First-principles data

beta-Li3TaO4 in C2/c, uniaxially strained by +2% along [001] by DD-RSH-CAM -> calculated bandgap 7.78 eV; vs measured: unstrained Li3TaO4 (C2/c): smallest direct gap = 4.85 eV (diffuse reflectance)
orthorhombic CsRb3Pb2Sb4 (cesium rubidium lead antimonide) in Amm2, same cell size and shape as CsRb3Pt2Sb4 by HSE06 -> calculated bandgap 0.00 eV
monoclinic SbGa3Se4Te2 in Cm, +1.6% [100] uniaxial strain, lateral dimensions fixed by GW (G0W0 from PBEsol) -> calculated bandgap 1.36 eV
tetragonal Mg-Pd-Al compound MgPd6Al in P4/mmm by vdW-DF2 -> calculated bandgap 0.00 eV